When half-Heusler HfCoSb [F-43m, no. 216] is calculated with vdW-DF-cx, the mean atomic volume is 18 A^3/atom.
When Rb3Ta2AsS11 [Cc] (on the r2SCAN+rVV10 structure) is calculated with CAM-B3LYP, the calculated band gap is 5.6 eV. When it is measured, the optical gap is 2.21 eV (powder, electronic absorption spectroscopy).
When α-manganese sulfate is calculated with r2SCAN+U (remark: in its own antiferromagnetic order), the magnetic moment is 0.0 μB per atom.
We ran r2SCAN+D3 on scheelite-type barium molybdate [I4_1/a, no. 88] and found that its lattice parameter a is 5.595 angstrom and its cell length c is 12.689 angstrom. When BaMoO4 (I41/a) is measured, a = 5.585, c = 12.829 Å (powder XRD).
When AsI3 [R-3] (on the r2SCAN+rVV10 structure) is calculated with DD-RSH-CAM with spin-orbit coupling, the calculated band gap is 2.8 eV. Experimentally, it has a band gap of 2.54 eV (single crystal, linear extrapolation to 0 K).
We ran revPBE on KGaSnSe4 [I222, no. 23] and found that its mean atomic volume is 38 A^3/atom.
When half-Heusler LuPtBi is calculated with MS2, the lattice parameter a is 6.573 angstrom. Experiment gives it a = 6.58 Å (half-Heusler (MgAgAs type), single crystal, X-ray diffraction).
When kyawthuite (bismuth antimonate) is calculated with PBEsol, the total (electronic + ionic) dielectric constant is 22. When it is measured, the static permittivity is 20.1 (powder, dielectric measurement at 1 MHz).
We ran LDA on Eu2ZnGe2OS6 [P-42_1m, no. 113] and found that its lattice parameter a is 9.154 angstrom and its cell length c is 5.961 angstrom. Experiment gives it a = 9.397, c = 6.159 Å (powder XRD).
We ran r²SCAN on CaF2 [Fm-3m] and found that its total (electronic + ionic) dielectric constant is 7. In the lab, it shows a static permittivity of 6.8 (at 100 kHz).
We ran vdW-DF3-opt2 on orthorhombic CaCl2 [Pnnm] and found that its calculated smallest direct band-gap energy E_g,dir is 5.35 eV. Experimentally, CaCl2 (Pnnm) has a band gap of 10.5 eV (single crystal, XPS and quantum yield).
When beta-Ti3Au is calculated with rev-vdW-DF2, the magnetic moment is 0.0 μB per atom.
When siderite (iron carbonate) [R-3c, no. 167] is calculated with r2SCAN+U, Reuss's bound at 300 K, the B_0 is 111 GPa. Measurements on it find a bulk modulus of 123.7 GPa (siderite, adiabatic).
We ran PBE0 on corundum-type Mg4Nb2O9 and found that its calculated band gap is 6.1 eV.
We ran PBE on Sr2CaWO6 [P21/c] and found that its lattice parameter a is 5.796 angstrom, its b is 5.932 angstrom, its cell length c is 10.101 angstrom and its ∠(a, c) is 125.18 degrees. Experiment gives it a = 5.77, b = 5.854 Å (powder X-ray diffraction, on the paper's own axes).
When AlB2-type MgB2 [P6/mmm] is calculated with revTPSS, the lattice parameter a is 3.068 angstrom and the cell length c is 3.499 angstrom. Experimentally, it has a = 3.085, c = 3.522 Å (hexagonal AlB2-type, 300 K, single-crystal x-ray diffraction).
When rocksalt lead selenide [Fm-3m, no. 225] is calculated with r2SCANh, the zone-centre transverse optical phonon frequency is 21.8 cm-1. When it is measured, the zone-centre TO phonon is 44 cm⁻¹ (NaCl type, 77 K).
When K2Sn2S5 [C2/c, no. 15] is calculated with HSE06, the calculated band gap is 2.5 eV. Experiment gives K2Sn2S5 (C2/c) a band gap of 2.36 eV (monoclinic).
We ran LDA on X2 phase yttrium orthosilicate and found that its ion-clamped dielectric constant is 3.59. As measured, it has an electronic permittivity of 3.11 (least principal value, infrared generalized ellipsometry).
We ran r2SCAN0 on AgPd(IO3)3 [P-1, no. 2] and found that its calculated band gap is 4.5 eV.
When bismuth oxyiodate [Pca2_1, no. 29] is calculated with r²SCAN, the lattice parameter a is 5.661 angstrom, the b is 11.112 angstrom and the cell length c is 5.739 angstrom. Measurements on it find a = 5.658, b = 11.039, c = 5.748 Å (296 K, diffraction, on the paper's own axes).
We ran PBEsol on indium(I) iodide [Cmcm, no. 63] and found that its mean atomic volume is 35 A^3/atom. In the lab, InI (Cmcm) shows a volume of 37.35 Å³/atom (diffraction).
We ran HSE06 on alpha-KNO3 [Pnma] and found that its mean atomic volume is 16 A^3/atom. When it is measured, the volume is 15.96 Å³/atom (298 K, diffraction).
We ran PBE on MoPt2-type VPt2 and found that its mean atomic volume is 15 A^3/atom. In the lab, it shows a volume of 14.39 Å³/atom (diffraction).